Benchmark for RbSr2Nb3O10 (P4/mmm)

Volume. Calculations give 15.13 Å³/atom with PBE, 14.74 Å³/atom with r2SCAN and 14.69 Å³/atom with HSE06. Measurements give 14.48 Å³/atom (diffraction).